Computed values

When HoPt2Ge2 (P21/c) is calculated with PBE, the average volume per atom is 18.8 Å3/atom.
We ran r2SCAN+rVV10 on KLi4BaSb3 (No. 123) and found that its average volume per atom is 25.3 Å3/atom.
We ran PBE on Fe5Pd3B (No. 189) and found that its average volume per atom is 12.5 Å3/atom.
We ran r2SCAN+U+rVV10 on V8O7F2 (No. 166) and found that its average volume per atom is 10.3 Å3/atom.
We ran r²SCAN on ScReB4 (P6/mmm) and found that its average volume per atom is 9.1 Å3/atom.
We ran r²SCAN on Tl2AlF5·H2O (No. 63) and found that its average volume per atom is 13.8 Å3/atom.
When (S2Cl3)2(SO4) (No. 5) is calculated with r2SCAN+D4, the average volume per atom is 22.1 Å3/atom.
We ran r2SCAN+D4 on S2O2Cl5 (No. 146) (no spin) and found that its average volume per atom is 24.4 Å3/atom.
We ran r2SCAN+U on Cs2Li3Mn3O8 (No. 22) and found that its average volume per atom is 20.2 Å3/atom.
When Cs2NaI (No. 225) is calculated with r2SCAN+rVV10, the average volume per atom is 55.9 Å3/atom.
We ran PBE on dolomite-type BaSn(BO3)2 and found that its average volume per atom is 13.3 Å3/atom.
We ran r²SCAN on TiBe3 (No. 166) and found that its average volume per atom is 10.2 Å3/atom.
When TlAlSiTe4 (No. 23) is calculated with HSEsol, the average volume per atom is 33.0 Å3/atom.
We ran r2SCAN+U on Na2CrO3 (No. 12) and found that its average volume per atom is 10.5 Å3/atom.
We ran r2SCAN+U on Fe2CrO3F3 (No. 148) and found that its average volume per atom is 11.5 Å3/atom.
Experimentally, Ta4AlC3 (P63/mmc) has a volume of 12.64 Å³/atom (293 K, diffraction). We ran r2SCAN+rVV10 on Ta4AlC3 MAX phase and found that its average volume per atom is 12.7 Å3/atom.